Calculations on Ga2 N1 Sb1 (Pmc2_1) (at 6 GPa) with HSEsol+SOC yield a volume of 17.2 Å³/atom.
Calculations on As1 Cu3 Mg2 (R-3m) with r2SCAN-L yield a volume of 15.0 Å³/atom.
With DFT-LDA, we obtain for rock-salt ZrN (Fm-3m) (-3% biaxial strain in the (111) plane) a volume of 11.2 Å³/atom. In the lab, unstrained ZrN (Fm-3m) shows a volume of 11.99 Å³/atom (diffraction).
With r2SCAN meta-GGA, we obtain for Hf2GaC (P63/mmc) a volume of 16.2 Å³/atom.
With HSE06+D3(BJ), we obtain for cinnabar (HgS) (+0.8% biaxial strain in the (11-20) plane) a volume of 23.2 Å³/atom. When unstrained HgS (P3221) is measured, the volume is 23.55 Å³/atom (diffraction).
With r2SCAN meta-GGA, we obtain for Ir1 Pt1 W2 (Amm2) a volume of 15.1 Å³/atom.
With MS2, we obtain for Al1 Au1 Hf1 (F-43m) a volume of 20.1 Å³/atom.
With DFT (PBEsol), we obtain for Al2 C2 Sr1 (P-3m1) a volume of 13.9 Å³/atom.
Calculations on HfWCu4 (F-43m) with DFT (PBEsol) yield a volume of 13.4 Å³/atom.
Calculations on Cu3 S2 Sb1 Te2 (Cmm2) with r2SCAN+D4 yield a volume of 23.2 Å³/atom.
With r2SCAN meta-GGA, we obtain for In1 Rb1 S2 (I4/mcm) a volume of 27.7 Å³/atom. In experiments on In1 Rb1 S2 (C2/c), the volume is 29.33 Å³/atom (diffraction).
Calculations on trigonal Se (P3_121) (+3% uniaxial strain along [0001]) with PET-MAD-S 1.6+D3(BJ) (machine-learned potential) yield a volume of 27.4 Å³/atom. Measurements on unstrained Se (P3121) find a volume of 26.10 Å³/atom (diffraction).
Calculations on In4P2AsSb (P3m1) with DFT (PBEsol) yield a volume of 28.3 Å³/atom.
Calculations on In2 Li2 S3 Se1 (C2) with HSE06 hybrid DFT yield a volume of 23.6 Å³/atom.
With PET-OMat-S (machine-learned potential), we obtain for Al1 Hf2 (I4/mcm) a volume of 20.4 Å³/atom.
With PET-OMat-S (machine-learned potential), we obtain for Rh3 Ru1 (P4/mmm) a volume of 14.0 Å³/atom.